DFT (r2SCAN) gives a (11-20) film of Mg2InN (about 8 Å thick (on the ordered crystal's own axes), with Tl for the outermost In) a WF of 3.6 eV.
vdW-DF2 predicts that a (1 0 0) slab of GaAl2PSb2 (Imm2) (4.2 Å film) has an ionization potential of 5.3 eV.
hybrid DFT (HSE06) predicts that a (1 0 0) slab of Sn2Te5 (C2/m) (11.7 Å film) has an electron affinity χ of 3.6 eV.
DFT (r2SCAN) gives KCdCO3F (P-6c2) a computed widest DOS gap near the Fermi level EF of 3.703 eV and a computed HOMO-LUMO energy gap ΔEHL of 3.703 eV. In the lab, KCdCO3F (P-6m2) shows an optical gap of 5.46 eV (powder, UV-vis diffuse reflectance).
TM gives the neutral V(Si) defect in a sheet of Hf2SiAsTe2 (54-atom cell) (remark: doubtful) a WF of 4.4 eV.
DFT-PBEsol gives Y3Mn2Ge7 (P2/m) a N(E) within ~0.4 eV of EF of 0.582 states/eV per atom.
hybrid DFT (HSE06) gives the neutral V(Br) defect in Tl2PtCl5Br (I4mm) (36-atom cell, from the pure elements) a formation energy of 1.2 eV.
DFT-PBEsol gives a neutral In vacancy (next to 2 N) in In3NSb2 (I-4m2) (30-atom cell) a N(E) within ~0.4 eV of EF of 0.302 states/eV per atom.
DFT-PBEsol predicts that the Sb(Te) defect (next to 3 Pb and 3 Sn) in Pb3Sn2HgTe6 (P-1) (1 in 18) has a lattice constant a of 4.456 Å, a b-axis length of 8.881 Å, a lattice parameter c of 10.00 Å, an average distance from the impurity site to the 6 nearest atoms of 3.089 Å and a relative change in mean atomic volume of -0.689 %.
AM05 gives Ta3Ga2N (P4132) (remark: doubtful: the average over energy may be far from the value at the Fermi level itself, and can even change the other way) a N(E) within ~0.4 eV of EF of 0.413 states/eV per atom.
SevenNet-l3i5 (machine-learned potential) predicts that the neutral Zr(Ru) defect in ZrNbRu2 (Fm-3m) (32-atom cell, from the pure elements) has a formation energy of 0.8 eV.
HISS predicts that a (1 0 0) slab of CdHg2S3 (Imm2) (12.4 Å film) has an ionization potential of 6.6 eV.